Computed values

At the GGA-PBEsol level, Ta₈Ru (space group I4/mmm) (+1.5% (100) biaxial strain) shows an atomic volume of 17.3 Å^3/atom. According to MS0, BaSeP₂O₈ (space group C2/m) has an atomic volume of 14.0 Å^3/atom. According to PET-OMat-S+D3(BJ) (machine-learned potential), Bi₄Te₄SeS (space group P2/m) (uniaxially strained by -1.5% along [010]) has an atomic volume of 31.0 Å^3/atom. At the WC level, A15 triniobium germanide (-1% (111) biaxial strain) (remark: doubtful: the cells may differ in a second way, such as a distortion that only some of them made, so their differences needn't come from the stated change) shows a density of electronic states g(E) within roughly 0.2 eV on either side of the Fermi level of 1.308 states/eV per atom. At the r2SCAN meta-GGA level, LaYNi4Ga2 (space group P-6m2) (+3.6% biaxial strain in the (0001) plane) shows an out-of-plane strain ε_⊥ for the (0001) orientation of -3.529 %. At the GAM level, Zn₄STe₃ (space group P3m1) shows a hole effective mass m_h* harmonically averaged over directions of 0.237 m0, a modulus of rigidity (Hill average) of 20.61 GPa, an isotropic Young's modulus in the Voigt–Reuss–Hill (VRH) scheme of 52.54 GPa, a second-order elastic constant C11 of 65.93 GPa and a second-order elastic constant C12 of 29.24 GPa. According to PET-OMat-S (machine-learned potential), TaIr₂ (space group Cmmm) has a ΔE_f of -0.65 eV atom⁻¹. According to r2SCAN meta-GGA, a free-standing 2D crystal of Ge₂Bi₂S₅ (remark: doubtful) has a hole effective mass m_h* harmonically averaged over directions of 2.993 m0. According to GGA-PBEsol, CrCo₂Te₄ (space group C2/m) (lattice parameters set to CrRh₂Te₄ values) has a mean NN distance of 2.614 Å and a ⟨d_NN⟩ (Co site, 7-fold coordination) of 2.641 Å. According to GGA-PBEsol, LaHg₂Al (space group Fm3̄m) has a lowest zone-centre optic mode frequency (negative when imaginary) of 76.54 1/cm. At the HSE06 hybrid DFT level, Na₂MgSnS₄ (space group I4̄2m) shows an atomic volume of 21.9 Å^3/atom. According to PBEsol+DMFT, NbSn₂SSe₅ (space group P3m1) has a largest screened d-shell local moment in the paramagnetic phase of 0.285 Bohr magnetons, a maximum equal-time d-shell moment of 1.724 Bohr magnetons and a QP mass enhancement of 1.203. At the HSE06 hybrid DFT level, CoMn3 (space group P4/nmm) (remark: doubtful: the cell isn't fully relaxed) shows a ΔE_f of 0.09 eV atom⁻¹. At the GGA-PBEsol level, In2GaAlP4 (space group R3m) (on the lattice of In2GaAlAs4) shows a hole effective mass m_h* harmonically averaged over directions of 0.117 m0. According to r2SCAN-L, Ba₂Bi₂O₇ (space group C2/m) has a calculated E_g (direct) of 1.387 eV. At the r2SCAN meta-GGA level, ScBiS₃ (space group R3c) (+2% (0001) biaxial strain, out-of-plane dimension fixed) shows a strain energy E_s of 8.105 meV atom⁻¹ and a mean in-plane stress σ_∥ (positive = tensile) of 2.638 GPa. According to DFT-LDA, Co₂Ni₇ (space group P3̄1m) has a density of electronic states g(E) within roughly 0.2 eV on either side of the Fermi level of 1.277 states/eV per atom, a spin polarisation of the electronic states near the Fermi level of -74.45 % and a maximum spin magnetic moment on a single atom of 1.617 Bohr magnetons. According to GGA-PBEsol, CsRb₂BiO₄ (space group I4̄2m) has an atomic volume of 24.5 Å^3/atom. According to LAK, PtIr₃Ge₂ (space group P6̄m2) has a density of electronic states g(E) within roughly 0.2 eV on either side of the Fermi level of 0.379 states/eV per atom. At the rVV10 level, CO2 (space group P42/mnm) (at 4 GPa) shows an atomic volume of 11.4 Å^3/atom. As measured, CO2 (Pa-3) at ambient pressure has a volume of 14.82 Å³/atom (150 K, diffraction). According to MS-B86bl, 3C-metallic silver (-0.75% (110) biaxial strain) has a density of electronic states g(E) within roughly 0.2 eV on either side of the Fermi level of 0.262 states/eV per atom, a mean Fermi velocity ⟨v_F⟩ of 14.34 10⁵ m/s, a strain energy E_s of 0.786 meV atom⁻¹ and a mean in-plane stress σ_∥ (positive = tensile) of -1.196 GPa. According to PET-OMat-S (machine-learned potential), CaTiIrAl (space group P4/nmm) (-1% biaxial strain in the (110) plane) has a strain energy E_s of 1.676 meV atom⁻¹ and a mean in-plane stress σ_∥ (positive = tensile) of -1.514 GPa. According to r2SCAN+D3(BJ), Ge₃SSe₃Te₂ (space group P3m1) (-3.6% (0001) biaxial strain) has a density of electronic states g(E) within roughly 0.2 eV on either side of the Fermi level of 0.457 states/eV per atom, a strain energy E_s of 22.80 meV atom⁻¹ and a mean in-plane stress σ_∥ (positive = tensile) of -3.914 GPa. At the HSE06 hybrid DFT level, Hf4Ru5Zn (space group P4/mmm) shows a second-order elastic constant C33 of 393.6 GPa, a second-order elastic constant C44 of 88.94 GPa, a Poisson's ratio from the Hill-averaged bulk and shear moduli of 0.267, an isotropic aggregate V_P of 5.196 km s⁻¹, a polycrystalline transverse sound velocity of 2.930 km s⁻¹ and a θ_D^el of 383.9 K. According to SevenNet-0 (machine-learned potential), ZnS₂C₂Te₆F₆ (space group R3̄) (remark: doubtful: it includes the strain energy of another functional's geometry) has a ΔE_f of -0.71 eV atom⁻¹. At the r2SCAN meta-GGA level, Mo3MnIr4 (space group Cmmm) (remark: doubtful) shows a D_calc of 15.83 g/cm³, a mean NN distance of 2.728 Å, a lattice parameter a of 7.672 Å, a unit-cell edge length b of 7.782 Å, a unit cell dimension c of 3.907 Å and a ⟨d_NN⟩ (Mo site, 12-fold coordination) of 2.742 Å. At the r2SCAN meta-GGA level, W₃VCrN₅ (space group R3m) (remark: not the ground state) shows a ΔE_f of -0.36 eV atom⁻¹. According to MACE-MPA-0 (machine-learned potential), Ag₃PTe₄ (space group P4̄3m) (remark: without LO-TO splitting) has a highest-frequency Γ mode without LO–TO splitting of 263 1/cm. According to HSE06 hybrid DFT, CoNiSi2 (space group P21/m) has a density of electronic states g(E) within roughly 0.2 eV on either side of the Fermi level of 0.119 states/eV per atom, a spin polarisation of the electronic states near the Fermi level of -14.32 % and a maximum spin magnetic moment on a single atom of 0.822 Bohr magnetons. According to rev-vdW-DF2, PoBiBr (space group P3m1) (uniaxially strained by +2% along [112̄0]) has an optical transition energy (median) of 2.778 eV. At the MS0 level, C₄H₁₂Br₄CuN₂ (space group C2/c) shows a maximum spin magnetic moment on a single atom of 0.550 Bohr magnetons. At the optB86b-vdW level, Rh₅CoAl₆ (space group Cmmm) (remark: doubtful: it includes the strain energy of another functional's geometry) shows a ΔE_f of -0.98 eV atom⁻¹.